## ordered InAs$_{0.25}$P$_{0.75}$ (Pm$\bar{3}$m), +2% uniaxial strain along [110], other dimensions held
PET-OMat-S (machine-learned potential) results
strain energy per atom: 2.792 meV atom⁻¹
uniaxial normal stress (compression negative): 1.943 GPa

## Pt$_5$TiP (P4/mmm), on the lattice of ScPt5P
r²SCAN results
basal-plane ρ$_e$-ph at room temperature: 64.56 micro-ohm cm
phonon contribution to the c-axis resistivity at room temperature: 112.4 micro-ohm cm
electron-phonon interaction constant lambda: 0.476
average distance an electron travels between collisions at room temperature: 3.030 nm

## LiC$_2$S$_2$ (C2/m)
r²SCAN+D3(BJ) results
static ε$_r$: 8.6

## ordered Zn$_{0.4}$Cd$_{0.6}$S$_{0.2}$Se$_{0.8}$ (Imm2)
HSE06 results
longest Zn–neighbour distance in the first coordination sphere: 2.503 Å

## ordered In$_{0.75}$Al$_{0.25}$P$_{0.75}$As$_{0.25}$ (Pmm2)
PBEsol results
lowest Γ-point phonon frequency excluding acoustic modes (imaginary reported as negative): 54.06 1/cm

## SnPb$_4$S$_4$Se (R$\bar{3}$m)
PET-MAD-S 1.6 (machine-learned potential) results
shear modulus (VRH average): 26.49 GPa
E$_{Hill}$: 68.31 GPa
single-crystal elastic constant C11: 87.96 GPa
single-crystal elastic constant C12: 31.04 GPa
single-crystal elastic constant C13: 43.03 GPa
single-crystal elastic constant C33: 75.99 GPa

## PbTe$_2$ (I4/mcm)
PET-MAD-S 1.6 (machine-learned potential) results
volume: 33.7 A^3/atom

## CdHgZn2Te4 (P3m1)
HSE06 results
theoretical smallest direct gap: 1.112 eV

## Sr2ZnGa3Al4 (P-4m2)
LDA results
formation energy from the elements: -0.37 eV atom⁻¹

## A15 Nb$_3$Si (Pm$\bar{3}$n)
MS-PBEl results
D(E) averaged from about 0.2 eV below to about 0.2 eV above E$_F$: 1.298 states/eV per atom

## Ti$_2$CN (Pmma)
r²SCAN results
density ρ: 5.146 g cm⁻³
mean nearest-neighbor separation: 2.133 Å
cell parameter a: 5.016 Å
b-axis lattice constant: 3.007 Å
lattice constant c: 5.209 Å
mean bond length between the Ti site and its 6 nearest neighbours: 2.142 Å

## MgCa$_3$O$_4$ (Cmmm), +1.6% uniaxial strain along [001]
r²SCAN+D3(BJ) results
volume: 12.6 A^3/atom

## ordered CsBa$_{0.25}$Sr$_{0.75}$Bi (I$\bar{4}$2m), +1.6% biaxial strain in the (001) plane
HSE06 results
cell parameter a: 8.440 Å
lattice constant c: 17.83 Å
density ρ: 4.622 g cm⁻³
mean nearest-neighbor separation: 3.578 Å
shortest bond length from Ba to its first coordination sphere: 3.506 Å
longest Ba–neighbour distance in the first coordination sphere: 3.506 Å

## KScIn2Br6 (R3)
HISS+SOC results
theoretical smallest direct gap: 4.059 eV

## CuAuTa (P$\bar{6}$m2)
r²SCAN results
resistivity–mean free path product in the basal plane: 28.73 10⁻¹⁶ Ω m²
out-of-plane (c-axis) ρλ product: 7.646 10⁻¹⁶ Ω m²

## PbAgCuSrSSe$_3$ (P1)
HSE06 results
theoretical band gap E$_g$: 0.63 eV

## ordered Sr$_{0.5}$Ca$_{1.5}$NBr (Pm)
PET-OMAD-S (machine-learned potential) results
volume: 20.8 A^3/atom

## Al$_5$Hf$_3$B (R32)
RPA@r²SCAN results
remark: doubtful: the cell and its end members may not have kept one structure
mixing energy relative to HfB$_2$ and HfAl$_2$ in the P6/mmm structure: 261.4 meV atom⁻¹

## ZnTe (P6$_4$22), +1.2% biaxial strain in the (11-20) plane
GLLB-SC results
theoretical band gap E$_g$: 0.72 eV
experiment: unstrained ZnTe (F-43m): band gap = 2.28 eV (298 K)

## In3BP4 (P-4m2)
MS0 results
directionally averaged hole effective mass (harmonic mean): 0.210 m_e

## Al$_2$O$_3$ (Cmc2$_1$), +2% biaxial strain in the (001) plane
DD-r²SCANH results
theoretical band gap E$_g$: 8.26 eV
experiment: unstrained Al2O3 (phase not stated): band gap = 8.8 eV

## PbTiBa$_2$O$_6$ (Fm$\bar{3}$m)
HISS results
theoretical band gap E$_g$: 3.70 eV

## Na2LaScSeS3 (Pm), +2% biaxial strain in the (010) plane, other dimensions held
r²SCAN results
mean nearest-neighbor separation: 2.782 Å
shortest bond length from Se to its first coordination sphere: 2.793 Å
longest Se–neighbour distance in the first coordination sphere: 3.065 Å

## Ga$_4$Sr$_2$BaO$_9$ (R32)
PBEsol results
directionally averaged hole effective mass (harmonic mean): 2.011 m_e

## CO$_2$ (R$\bar{3}$c)
optPBE-vdW results
volume: 14.6 A^3/atom
experiment: CO2 (Pa-3): volume = 14.82 Å³/atom (150 K, diffraction)

## NbLuO$_4$ (Cmc2$_1$)
PBEsol results
remark: without LO-TO splitting
highest phonon wavenumber at q = 0 (without LO–TO splitting): 886 1/cm

## AuWHf$_2$ (P4/mmm)
HSE12s results
single-crystal elastic constant C13: 121.0 GPa
single-crystal elastic constant C33: 194.4 GPa
single-crystal elastic constant C44: 60.59 GPa
VRH Poisson's ratio: 0.348
polycrystalline longitudinal elastic wave velocity v$_l$: 3.781 km s⁻¹
shear sound speed (polycrystalline): 1.826 km s⁻¹

## Zn$_5$CuY (P4/mmm)
HSE06 results
formation energy from the elements: -0.16 eV atom⁻¹

## P$_2$Te$_2$O$_7$ (C2/m)
PBEsol results
remark: doubtful
directionally averaged hole effective mass (harmonic mean): 1.492 m_e

## CsRbHOBr (P1), on the lattice of CsRbHOCl
SCAN0 results
theoretical band gap E$_g$: 5.79 eV

## NaIBr$_2$ (C2/m)
PBEsol results
volume: 37.1 A^3/atom

## Ni$_2$Ta$_3$ (I4/mmm)
EAM (force field) results
volume: 15.1 A^3/atom